Simulation summary

Task: estimate the GGA-PBEsol result for orthorhombic strontium tin oxide [Imma, No. 74] (at 7.5 gigapascals).
Answer: volume 12.7 Å³ per atom
When SrSnO3 (Pnma) at ambient pressure is measured, the volume is 13.07 Å³/atom (diffraction).

Q: What does HSE06 hybrid DFT give for trigonal RbCdSbCl6 [P312, No. 149]?
A: The volume is 33.6 Å³ per atom.

Q: What does r2SCAN meta-GGA give for Ru2NiCuAl2 [P4mm] (at 10 GPa)?
A: The volume is 12.0 Å³ per atom.

Task: estimate the vdW-DF-cx result for tetragonal LaOs2Zn2C [P4/mmm, No. 123].
Answer: volume 15.7 Å³ per atom

Q: What does r2SCAN meta-GGA give for orthorhombic CrRhNi2 [F222, No. 22] (ε_biax = +2.4% in the (001) plane) (remark: doubtful)?
A: The volume is 12.2 Å³ per atom.

Q: What does DFT-LDA give for tetragonal HfCrAl6 [P4/mmm, No. 123]?
A: The volume is 15.1 Å³ per atom.

Q: What does GGA-PBEsol give for orthorhombic copper thiogallate [Ima2, No. 46]?
A: The volume is 18.7 Å³ per atom.
In experiments on CuGaS2 (I-42d), the volume is 18.72 Å³/atom (diffraction).

Task: estimate the r2SCAN meta-GGA result for rhombohedral GaAl3BSb5 [R3m, No. 160].
Answer: volume 27.2 Å³ per atom

Q: What does r2SCAN meta-GGA give for CdIn2GeBi4 [I-42m]?
A: The volume is 36.7 Å³ per atom.

Q: What does GGA-PBEsol give for orthorhombic Zr2TaNi4Si4 [Imm2, No. 44]?
A: The volume is 13.6 Å³ per atom.

Task: estimate the GFN1-xTB (tight binding) result for TaAg8 [I4/mmm].
Answer: volume 18.4 Å³ per atom

Q: What does r2SCAN meta-GGA give for tetragonal Ta4W [I4/m, No. 87]?
A: The volume is 17.6 Å³ per atom.

Q: What does rev-vdW-DF2 give for monoclinic ZrSn3S8 [Cm, No. 8]?
A: The volume is 23.1 Å³ per atom.

Task: estimate the GGA-PBEsol result for orthorhombic indium orthotantalate [Cmcm, No. 63].
Answer: volume 14.8 Å³ per atom
As measured, InTaO4 (P2/c) has a volume of 11.98 Å³/atom (diffraction).

Q: What does r2SCAN meta-GGA give for K2SnSeTe [P21/m]?
A: The volume is 39.4 Å³ per atom.

Q: What does GGA-PBEsol give for trigonal K2LiTiCl6 [P-3m1, No. 164]?
A: The volume is 24.3 Å³ per atom.

Q: What does HSE06 hybrid DFT give for tetragonal calcium titanium trioxide [I4/mcm, No. 140]?
A: The volume is 11.1 Å³ per atom.
Experimentally, it has a volume of 11.76 Å³/atom (298 K, diffraction).

Q: What does DFT-LDA give for rhombohedral IrCu6 [R-3m, No. 166]?
A: The volume is 11.5 Å³ per atom.

Q: What does r2SCAN meta-GGA give for cubic Ni4SnSiO8 [F-43m, No. 216] (parallel magnetic moments)?
A: The volume is 10.2 Å³ per atom.

Task: estimate the HSE06 hybrid DFT result for rhombohedral Cd5SSeTe3 [R3m, No. 160] (ε_biax = +1.5% in the (0001) plane).
Answer: volume 32.5 Å³ per atom

Q: What does r2SCAN meta-GGA give for tetragonal Au2NiSn [P4/mmm, No. 123]?
A: The volume is 17.4 Å³ per atom.

Q: What does rev-vdW-DF2 give for Pt3PdS8 [R-3m]?
A: The volume is 19.8 Å³ per atom.

Q: What does GGA-PBEsol give for rhombohedral CaZnSSe [R3m, No. 160]?
A: The volume is 26.3 Å³ per atom.

Task: estimate the rVV10 result for triclinic C6H2B2Cl2Se4 [P-1, No. 2].
Answer: volume 18.7 Å³ per atom